First-principles data

At the PET-OMat-S (machine-learned potential) level, Co5Ni2SiGe3 (space group P-6m2) (at 12 GPa) shows a mean atomic volume of 11.4 Å^3/atom.

According to r2SCAN, KNaHI (space group P4mm) has a mean atomic volume of 31.9 Å^3/atom.

In experiments on CuInO2 (R-3m), the volume is 13.60 Å³/atom (diffraction). At the LDA level, 2H-CuInO2 (space group P63/mmc) shows a mean atomic volume of 13.3 Å^3/atom.

Experimentally, AlPO4 (P3221) has a volume of 12.89 Å³/atom (diffraction). According to CHGNet 0.3.0 (machine-learned potential), α-AlPO4 has a mean atomic volume of 13.9 Å^3/atom.

In experiments on C (Fd-3m), the volume is 5.67 Å³/atom (313 K, diffraction). At the LAK level, cubic diamond (C) shows a mean atomic volume of 5.7 Å^3/atom.

At the SevenNet-0 (machine-learned potential) level, NaLi2CuS2 (space group P-6m2) shows a mean atomic volume of 16.4 Å^3/atom.

At the PBE level, KLiTe2 (space group P63/mmc) (at p = 1.5 GPa) shows a mean atomic volume of 33.0 Å^3/atom.

According to MEAM (force field), Mn3Fe4Co (space group C2/m) has a mean atomic volume of 11.8 Å^3/atom.

Measurements on unstrained Ca2Nb2O7 (Fd-3m) find a volume of 12.56 Å³/atom (diffraction). According to MACE-MPA-0+D3(BJ) (machine-learned potential), pyrochlore Ca2Nb2O7 (-1% isotropic strain within the (110) plane) has a mean atomic volume of 13.1 Å^3/atom.

At the PBE+U+D3 level, CsLiO (space group Cmcm) shows a mean atomic volume of 25.9 Å^3/atom.

According to LDA, YSc4N5 (space group C2/m) (-2% isotropic strain within the (001) plane) has a mean atomic volume of 11.2 Å^3/atom.

At the PBE+D3(BJ) level, AlGa3B4N4P4 (space group P-6m2) (+1% biaxial strain in the (0001) plane) shows a mean atomic volume of 15.0 Å^3/atom.

According to PBE+D3(BJ), Hf2SSe2Te (space group Cm) has a mean atomic volume of 25.1 Å^3/atom.

According to LDA, Sc3InN4 (space group Pm-3m) (at p = 20 GPa) has a mean atomic volume of 10.4 Å^3/atom.

At the LDA level, CuInPI (space group I212121) (+1.5% biaxial strain in the (100) plane) shows a mean atomic volume of 26.0 Å^3/atom.

At the r2SCAN level, Zr3Ti4N7 (space group C2/m) shows a mean atomic volume of 10.7 Å^3/atom.

According to SCAN, MgSiN2 (space group P3m1) (at p = 12 GPa) has a mean atomic volume of 10.1 Å^3/atom.

According to PBEsol, Ta3Zr2C5 (space group I4/mmm) has a mean atomic volume of 11.6 Å^3/atom.

According to LAK, Sc2InAlN4 (space group Cmmm) (-1% [100] uniaxial strain) has a mean atomic volume of 11.1 Å^3/atom.

At the r2SCAN level, Mg2Cd6S3Se5 (space group Cm) (+2% isotropic strain within the (001) plane) shows a mean atomic volume of 27.3 Å^3/atom.

At the rigid-ion Morse (force field) level, ZrTiO4 (space group P4/mmm) shows a mean atomic volume of 10.5 Å^3/atom.

Experiment gives PtS2 (P-3m1) a volume of 18.26 Å³/atom (diffraction). According to LDA, 1T-PtS2 (space group P-3m1) has a mean atomic volume of 16.5 Å^3/atom.

At the PBEsol level, RuNbP2 (space group P3m1) (at 6 GPa) shows a mean atomic volume of 16.2 Å^3/atom.

According to PBE+D3(BJ), bulk Janus 3R-MoSSe has a mean atomic volume of 18.4 Å^3/atom.

When HgTe (F-43m) at ambient pressure is measured, the volume is 33.50 Å³/atom (diffraction). At the r2SCAN level, NaCl-type HgTe (at p = 0.5 GPa) shows a mean atomic volume of 28.0 Å^3/atom.

At the PBE level, ScAlAs2 (space group P4/mmm) shows a mean atomic volume of 20.0 Å^3/atom.

As measured, KBiO2 (C2/c) has a volume of 18.92 Å³/atom (diffraction). According to r2SCAN+SOC, KBiO2 (space group R-3m) has a mean atomic volume of 17.5 Å^3/atom.

According to MACE-MPA-0+D3(BJ) (machine-learned potential), SnGeSi2O8 (space group Pmmm) (+1.6% [010] uniaxial strain) has a mean atomic volume of 9.6 Å^3/atom.

According to GFN1-xTB (tight binding), CoNi3GeSi3 (space group Pm) (at p = 6 GPa) (remark: doubtful: it relaxed to a cell whose proportions differ from the given one's by over 8%) has a mean atomic volume of 12.6 Å^3/atom.

At the LDA level, ScBN2 (space group P-3m1) shows a mean atomic volume of 9.4 Å^3/atom.

At the MACE-MPA-0+D3(BJ) (machine-learned potential) level, Al2SeS (space group P-6m2) shows a mean atomic volume of 23.9 Å^3/atom.

According to PBE, Hf2TiNbN4 (space group Pmn21) (+1% isotropic strain within the (001) plane) has a mean atomic volume of 11.1 Å^3/atom.